Calculated properties

Measurements on CsPbBr1.5Cl1.5 (alloy, Pnma) find a band gap of 2.6 eV (diffuse reflectance). PBE predicts that tetragonal Cs$_2$Pb$_2$Cl$_3$Br$_3$ (P4mm, No. 99) has a calculated smallest direct gap of 1.467 eV.
PBE predicts that C14 TiMn$_2$ has a mean density of states in a window of roughly ±0.4 eV centred on E$_F$ of 1.318 states/eV per atom.
PBEsol predicts that trigonal lithium zirconium nitride (P$\bar{3}$m1, No. 164) has a frequency of the lowest Γ-point optical mode (negative values denote imaginary frequencies) of 213.3 cm-1 and an orientationally averaged electronic relative permittivity ε$_r$,∞ of 7.718.
HSE06 predicts that an isolated sheet of W$_3$S$_5$Te (remark: doubtful) has an electron affinity (EA) of 3.08 eV.
PET-OMat-S (machine-learned potential) gives orthorhombic Li$_6$Cl$_5$I (Cmmm, No. 65) (remark: without LO-TO splitting) an ω$_{max}$(Γ) of 384 cm-1.
PBE predicts that cubic IrAg$_3$N (Pm$\bar{3}$m, No. 221) has a formation energy of 1.01 eV atom⁻¹.
When MgTiO3 (R-3) at ambient pressure is measured, the density is 3.91 g/cm³ (single crystal, synthetic crystals, specific gravity). LDA gives MgTiO3 (P4mm) (at 10 GPa) a cell parameter a of 3.632 Å, a c-axis lattice parameter of 4.032 Å, a mass density of 3.752 g/cm³, a mean nearest-neighbor separation of 1.852 Å, a min. Ti–1NN distance of 1.727 Å and a maximum first-shell bond length around titanium of 1.727 Å.
PET-OMAD-S (machine-learned potential) gives GaAl3N4 (Pm) (+3.6% uniaxial strain along [100]) a mean atomic volume of 10.9 A^3/atom.